compound & symmetry & system & theory & result & observed \\
\hline
rhombohedral tungsten disulfide & - & two-dimensional structure, 1 layer & r2SCAN+rVV10 & ionization potential 5.91 eV & WS2 (R3m): ionisation energy = 5.74 eV (film, 1 layer) \\
Ti3Nb & I4/mmm, No. 139 & (100) surface, 8.0 Å film & DFT-PBEsol & work function 4.11 eV & - \\